Computed values

formula, space group, case, lab value, functional, remark, net magnetic moment μ [μB/atom]
bcc Fe, Im-3m, starting from a body-centered cubic lattice, "saturation moment per atom = 2.2 μB (bcc, 0 K)", PBE, -, 2.17
Cs₂AuMnCl₆, P-3m1, under an applied pressure of 2 GPa, -, RPBE, -, 0.39
Cu₂TiO₄, Fd-3m, under an applied pressure of 10 GPa, -, r2SCAN, -, 0.29
FeCoPd, I4mm, -, -, PBE, -, 1.65
MnZn₇Ge₄O₁₆, P-1, -, -, PBE+U, -, 0.18
MnTe, P6₃/mmc, (0001)-plane biaxial strain: +1%, -, WC, -, 0.00
AgIrCo₂, P4/mmm, -, -, MS2, -, 1.26
Sc₂RuFeO₆, R3, -, -, r2SCAN, "doubtful: the cells may be in different spin or electronic states, so their differences needn't come from the stated change", 0.40
Co₄Pt₃Pd, Pmmm, -, -, LDA, -, 1.06
NiCu, Pmmn, (001)-plane biaxial strain: +0.75%, -, PBE, -, 0.14
RuRhCo₂, P3m1, -, -, PBEsol, doubtful, 0.75
Co₂FeAl, Fm-3m, +1% strain applied along the [001] axis, "unstrained Co2FeAl (L2_1, Fm-3m): saturation moment per atom = 1.32 μB (4 K)", WC, -, 1.24
fct CoPt, -, -, net moment = 1.2 μB/atom, WC, -, 1.13
LuNi₅, P6/mmm, -1% strain applied along the [1-100] axis, -, PBE, -, 0.26
spinel ZnCr₂S₄, -, "collinear AFM, moments changing sign from one (001) plane to the next", "ZnCr2S4 (Fd-3m): saturation moment per atom = 0.8571 μB (single crystal, in a saturating field, 1.5 K, pulsed-field magnetisation)", TASK, -, 0.00
Pb₂FeNbO₆, P4/mmm, -0.8% strain applied along the [001] axis, -, PBEsol, -, 0.33
Ta11V2Co13, R-3m, -, -, PBE, -, 0.10
Sc₃MnO₆, Cmc2₁, -, -, r2SCAN, -, 0.00
Mn₂PdZn, P4/mmm, (001)-plane biaxial strain: -1.2%, -, PBE, not the ground state, 1.93
AlInMnNi, P4/mmm, (001)-plane biaxial strain: +2%, -, WC, -, 0.68
L12 Fe3Pd, Pm-3m, -, -, r2SCAN, -, 2.30
CoAgCu6, P4/mmm, -, -, PBEsol, -, 0.14
NaMnO₂, P-1, (001)-plane biaxial strain: -1.2%, -, PBE+U, -, 0.00
MnCoTe₂, Pmma, (001)-plane biaxial strain: -3%, -, WC, -, 0.52
Al₂MnNi, P4/mmm, -, "Ni0.5Mn0.5Al (alloy, Pm-3m): saturation moment per atom = 0.385 μB (4 K, vibrating sample magnetometry)", PBE, -, 0.53
Ni₄Mn₃Al, Im-3m, -, -, r2SCAN, -, 1.86
FePt₂Pd, P4/mmm, -, -, PBEsol, not the ground state, 1.09
SmSbTe, P4/nmm, -, -, r2SCAN, -, 1.74
NiPd, P-6m2, -, -, PBE+D2, -, 0.53
Bi₂FeAlO₆, R3, (0001)-plane biaxial strain: +1.5%, -, B3LYP, -, 0.50
Ag4Cr3CoO8, C2/m, -, -, r2SCAN, -, 0.19
MnVO₃F, Cmcm, -, -, PBE+U, -, 0.83